Computed values

DFT-HSE06 predicts that the (110) face of KNaPdSe2 (space group Cmc21, no. 36) (3.6-Å-thick slab) has a calculated band gap of 1.64 eV.
DFT-PBEsol predicts that a sulfur-on-oxygen substitution (S_O) (5-fold site) in Mg6ZrO8 (space group Fm-3m, no. 225) (1 of 32 replaced) has a substitution energy of 3.61 eV.
HISS predicts that AmOCl (space group P4/nmm) has a largest spin moment on one atom of 5.397 μB.
DFT-PBEsol predicts that an aluminum-on-nickel substitution (Al_Ni) (next to 4 Co, 4 Ir and 4 Ni) in MoIrCo3Ni3 (space group P-4m2, no. 115) (1 of 12 replaced) has a lattice constant a of 3.573 Å, a lattice constant c of 7.157 Å, a mean distance from the doped site to its 12 nearest neighbours of 2.565 Å and a change in volume per atom of 0.839 %.
r2SCAN+rVV10 predicts that BaNi3 (space group R-3m) has an energy of formation of 0.04 eV/atom.
DFT-HSE06 gives the (010) face of B4P2AsSb (space group Cm, no. 8) (6.7-Å-thick slab) an ionization energy of 5.86 eV.
rVV10 gives neutral antisite tellurium on the sulfur sublattice (Te_S) (site 6 of 7) in ordered MoVS3.5Te0.5 (space group P3m1, no. 156) (36-atom cell, chemical potentials of the pure elements) a defect formation energy of 1.09 eV.
MEAM (force field) gives the (100) surface of CoPd3 (space group I4/mmm) (7.6 Å film) a surface energy of 1.90 J/m2.
GW (G0W0@HSE06) predicts that M-YTaO4 (space group C2/c) has a calculated widest gap near the Fermi level of 6.367 eV and a calculated gap between filled and empty levels of 6.367 eV. In experiments on it, the band gap is 5.0 eV (transmittance).
mTASK gives the (001) face of indium arsenide (space group P42/mnm, no. 136) (8.6-Å-thick slab) an ionization energy of 5.20 eV. In the lab, InAs (F-43m) shows an ionisation energy of 5.3 eV (photoemission threshold).
DFT (LDA) predicts that the (110) face of MgHfPtZn (space group F-43m, no. 216) (9.1-Å-thick slab) has a work function of 4.34 eV.
DFT-PBEsol predicts that RaAg2SnS4 (space group I222) has a mean electron mass of 0.30 m_e.
DFT-r2SCAN gives HfCoAl2 (space group P4/mmm) a lattice constant a of 2.940 Å and a lattice constant c of 6.909 Å.
GW (G0W0@r2SCAN) predicts that ordered GaP0.25As0.5Sb0.25 (space group I-4, no. 82) has a calculated band gap of 1.31 eV.
DFT-r2SCAN predicts that Ce substituting for Pu in Na3PuO4 (space group Fmmm) (1 in 4) (remark: doubtful) has a calculated widest gap near the Fermi level of 0.459 eV.
DFT (LDA) predicts that Sn2Pt2SSe7 (space group Cm) has a mean electron mass of 0.43 m_e.
DFT-r2SCAN gives a neutral vacant vanadium site (Va_V) (next to 8 V) in V3Mo (space group Fm-3m, no. 225) (32-atom supercell) a mean outward shift of the defect site's first shell of neighbours of -0.038 Å and a largest shift of a host atom of 0.038 Å.
DFT-PBEsol predicts that the (100) surface of Pb3O4 (space group Pbam) (13.6 Å film) has a surface energy of 0.30 J/m2.
GW (G0W0@r2SCAN) gives neutral interstitial silicon (Si_i) in alpha-cristobalite silica (24-atom supercell) a calculated gap between filled and empty levels of 4.036 eV.
DFT-r2SCAN predicts that RbAuO2 (space group P21/m, no. 11) has a volume of 21.6 Å³/atom. As measured, RbAuO2 (Cmcm) has a volume of 20.89 Å³/atom (diffraction).
r2SCAN+rVV10 predicts that the (110) surface of NaNiO2 (space group P21/c) (11.7 Å film) has a largest spin moment on one atom of 1.433 μB.
DFT-r2SCAN gives Au8Al (space group I4/mmm, no. 139) an energy of formation of -0.09 eV/atom.
DFT-PBEsol predicts that the (11-20) face of AlB2-type gadolinium diboride (4.9-Å-thick slab) has a work function of 3.10 eV.
DFT-r2SCAN predicts that a neutral vacant carbon site (Va_C) (site 1 of 2) in Hf4AlC3 (space group P63/mmc, no. 194) (48-atom cell, chemical potentials of the pure elements) has a defect formation energy of 2.28 eV.